Mg2Cu4SiGeS6Se2 [Cm] was studied in OFR2, where its average electron effective mass equals 0.23 m_e. A15 Ta3Au [Pm-3n] was studied in r²SCAN, where its average DOS within approximately ±0.2 eV of the Fermi level equals 1.383 states/eV per atom. Y4Zn2Al [R-3m] was studied in MACE-MPA-0 (machine-learned potential), where its C44 equals 23.62 GPa, its Poisson's ratio (Voigt–Reuss–Hill average) equals 0.312, its v_L (polycrystal) equals 4.085 km/s, its shear sound speed (polycrystalline) equals 2.136 km/s and its Debye temperature from elastic constants equals 242.2 K. Ti3ZrC3 [Cmcm] (on the lattice of Ti3VC3) was studied in HSE, where its average DOS within approximately ±0.4 eV of the Fermi level equals 0.276 states/eV per atom. Within HSE, Tl2NaSbO4 [I-4] is found to have a cell volume per atom of 20 A^3/atom. TaOsAgO6 [P312] was studied in DFT-LDA, where its calculated band gap E_g equals 0.0 eV. Within HISS, FePt6Pd [Pmm2] is found to have an average DOS within approximately ±0.2 eV of the Fermi level of 0.455 states/eV per atom, a spin polarization near the Fermi level of -51.40 % and a maximum local spin moment of 3.530 Bohr magnetons. CS2 [Pbcn] (at 2 GPa) was studied in DFT-LDA, where its calculated band gap E_g equals 1.7 eV. Within r²SCAN, Hf3TiC3N [Amm2] is found to have a formation enthalpy of -1.4 eV atom⁻¹. Within SevenNet-l3i5 (machine-learned potential), alpha-BiFeO3 (-1% biaxial strain in the (11-20) plane) is found to have a strain energy per atom of 1.202 meV atom⁻¹ and an avg. in-plane stress (+ = tension) of -1.490 GPa. RbGeCl3 [R-3] was studied in DFT-LDA, where its calculated minimum direct band gap equals 4.016 eV. When RbGeCl3 (P21/m) is measured, the optical gap is 3.9 eV (powder, UV-visible absorption edge). Y4BSeS2 [Imma] (Imma order with 62% unlike pairs) was studied in r²SCAN, where its average DOS within approximately ±0.4 eV of the Fermi level equals 0.308 states/eV per atom and its energy difference ΔE with respect to the Cmmm ordered configuration equals 99.92 meV atom⁻¹. Ga2B5As2Sb5 [R3m] was studied in r²SCAN, where its cell volume per atom equals 20 A^3/atom. CuZr [R-3m] was studied in DFT-LDA (remark: doubtful: it includes the strain energy of another functional's geometry), where its energy relative to the Cm phase equals 336.4 meV atom⁻¹. Within r²SCAN, ScAgSn2Se4 [P1] is found to have a hole conductivity effective mass (directional harmonic mean) of 0.354 m_e and an energy difference ΔE with respect to the P2/m ordered configuration of -30.45 meV atom⁻¹. TaFe6Ga [P4/mmm] (-1.5% uniaxial strain along [001]) was studied in r²SCAN, where its net magnetic moment μ equals 1.5 Bohr magnetons per atom. Ba2BiTaO6 [R-3] was studied in HSE, where its calculated minimum direct band gap equals 3.586 eV. Measurements on Ba2BiTaO6 (R-3) find a band gap of 3.2 eV (film, 40 nm, optical absorption). Ir8Ag [I4/mmm] was studied in SevenNet-0 (machine-learned potential) (remark: doubtful: it relaxed to a cell whose proportions differ from the given one's by over 8%), where its lowest zone-centre optic mode frequency (negative when imaginary) equals -57.58 1/cm. Within WC, HfMnPt2 [P4/mmm] is found to have an orbital moment of the most magnetic element of 0.014 Bohr magnetons. Cs2HfO3 [Cmcm] was studied in r²SCAN+D3(BJ), where its calculated band gap E_g equals 4.6 eV. Within GGA-PBEsol, SmMnSi [P4/nmm] is found to have a cell volume per atom of 18 A^3/atom. BaZnPb2 [I4/mmm] (+1% uniaxial strain along [110]) was studied in GGA-PBEsol, where its average DOS within approximately ±0.2 eV of the Fermi level equals 0.476 states/eV per atom, its strain energy per atom equals 0.358 meV atom⁻¹ and its uniaxial stress σ (positive in tension) equals 0.442 GPa. Within GGA-PBEsol, SrCaRh2O6 [C2/m] (remark: doubtful) is found to have a cell volume per atom of 11 A^3/atom. Pb3Zn2S4Se [R3m] was studied in GGA-PBEsol, where its formation enthalpy equals -0.5 eV atom⁻¹. Within DFT-LDA, GeSb2S2Te2 [Imm2] is found to have a calculated band gap E_g of 0.0 eV. Within GGA-PBEsol, InAl5As4Sb2 [P3m1] is found to have a cell volume per atom of 26 A^3/atom. Within r²SCAN, CoFe5 [Amm2] (+1.6% uniaxial strain along [100]) is found to have a net magnetic moment μ of 2.4 Bohr magnetons per atom. Within r²SCAN, Cr3Ni [Pm-3n] (+0.5% biaxial strain in the (001) plane) is found to have an average DOS within approximately ±0.2 eV of the Fermi level of 1.409 states/eV per atom, a strain energy per atom of 0.936 meV atom⁻¹ and an avg. in-plane stress (+ = tension) of 2.690 GPa. Within HSE, Al2PAs [R3m] (-2.4% biaxial strain in the (10-10) plane) is found to have a calculated minimum direct band gap of 2.807 eV, a strain energy per atom of 13.65 meV atom⁻¹ and an avg. in-plane stress (+ = tension) of -4.260 GPa. RbBrCl2 [R-3m] (+2% biaxial strain in the (0001) plane) was studied in evGW@r²SCAN, where its calculated minimum direct band gap equals 6.586 eV. Nb3Ni4 [I4/mmm] was studied in GGA-PBEsol, where its average DOS within approximately ±0.2 eV of the Fermi level equals 0.703 states/eV per atom. Within r²SCAN, CaInF6 [Fm-3m] (-3% biaxial strain in the (001) plane) is found to have a cell volume per atom of 19 A^3/atom.